PET-OMat-S (machine-learned potential) run on tetragonal Nb5CuAl4 [#123], (110)-plane biaxial strain: +0.8% finished: mean atomic volume = 17 Å³/atom
PET-OMat-S (machine-learned potential) run on monoclinic SrP3 [#12], external pressure of 1 GPa finished: mean atomic volume = 22 Å³/atom
r2SCAN+D3(BJ) run on trigonal Ti2Pt3S6Se4 [#156] finished: mean atomic volume = 20 Å³/atom
PET-OMAD-S (machine-learned potential) run on tetragonal Pd6SbTe2 [#107], (001)-plane biaxial strain: +1% finished: mean atomic volume = 19 Å³/atom
rev-vdW-DF2 run on MnS2 [Fmm2] (remark: doubtful: it relaxed to a cell whose proportions differ from the given one's by over 8%) finished: mean atomic volume = 16 Å³/atom; vs measured: MnS2 (Pa-3): volume 18.76 Å³/atom (diffraction)
r2SCAN meta-GGA run on triclinic TaV5Nb [#2], external pressure of 5 GPa finished: mean atomic volume = 14 Å³/atom
GGA-PBEsol run on cubic SrVO3 [Pm-3m] finished: mean atomic volume = 11 Å³/atom; vs measured: volume 11.33 Å³/atom (diffraction)
PET-OMat-S (machine-learned potential) run on K3SbO4 [P-43n], -1.5% biaxial strain in the (001) plane finished: mean atomic volume = 21 Å³/atom